Compound  Space group  Method  Atomic volume [Å³ per atom]  experimental value
Fe2OCl4  Cm  r2SCAN+U+rVV10  22.3  -
tetragonal Sc<sub>2</sub>RuIn  P4/mmm  PBE  19.6  volume = 19.23 Å³/atom (293 K, diffraction)
hexagonal CaAgAs  P-62m  r2SCAN+rVV10  21.1  volume = 21.32 Å³/atom (diffraction)
rhombohedral VB<sub>3</sub>  R-3m  PBE  7.8  -
monoclinic Li<sub>2</sub>CrN<sub>2</sub>  P2<sub>1</sub>/c  r2SCAN  10.2  -
tetragonal La<sub>3</sub>WN<sub>5</sub>  I4/mcm  r2SCAN+rVV10  15.6  -
tetragonal TlBa<sub>2</sub>TaO<sub>6</sub>  I4/m  r2SCAN  14.9  -
trigonal Ba<sub>2</sub>SnI<sub>6</sub>  P-3m1  r2SCAN+rVV10  47.5  -
orthorhombic BaMgAu  Pnma  PBE  29.9  -
monoclinic Cs<sub>2</sub>FeO<sub>3</sub>  C2/c  r2SCAN  19.2  -
Rb3PO4  I-42m  r2SCAN  19.8  -
orthorhombic Sc<sub>2</sub>Mn<sub>3</sub>Be  Pmma  r2SCAN  15.9  -